| compound | space group | case | theory | remark | calculated direct band gap [eV] | experimental value |
|---|---|---|---|---|---|---|
| monoclinic AlGaAsP | Cm, #8 | +3% uniaxial strain along [100] | HSE06@PBE | - | 2.089 | - |
| trigonal AlBP2 | P3m1, #156 | - | HSE06@PBE | - | 2.098 | - |
| hexagonal ordered W0.5Mo0.5S2 | P-6m2, #187 | +3% biaxial strain in the (0001) plane | optB88-vdW | - | 1.241 | unstrained W0.5Mo0.5S2 (alloy, 2H, P63/mmc): smallest direct gap = 1.94 eV (80 K, reflectance spectroscopy) |
| CdIn2Se4 | P-42m | +6.75% shear strain between [110] and [001] | GLLB-SC | - | 1.654 | unstrained CdIn2Se4 (P-42m): smallest direct gap = 1.72 eV (photocurrent spectral response in a photoelectrochemical cell) |
| Ge4Si3 | R3m | - | BLYP | - | 0.746 | - |
| α-lithium aluminum oxide | - | +1.5% biaxial strain in the (0001) plane | GW (G₀W₀@PBE) | - | 8.925 | - |
| WSSe | - | sheet, -1.5% biaxial strain in its plane | GGA-PBEsol | - | 2.059 | - |
| monoclinic Cd4PbSe5 | C2/m, #12 | - | HSE06 hybrid DFT | - | 1.703 | - |
| tetragonal ordered Sn0.75Ge0.25O2 | I-42m, #121 | -2.4% biaxial strain in the (001) plane | GGA-PBEsol | - | 1.300 | - |
| Sr2H2ClBr | P4mm | +2.25% shear strain between [110] and [001] | HSE06 hybrid DFT | - | 4.972 | - |
| cooperite (platinum(II) sulfide) | - | +2% biaxial strain in the (001) plane, other dimensions held | GGA-PBEsol | doubtful | 0.349 | unstrained PtS (P42/mmc): band gap = 0.64 eV (thermal gap) |
| rhombohedral Ta2LiKO6 | R3m, #160 | - | HSE06@PBE | - | 4.437 | - |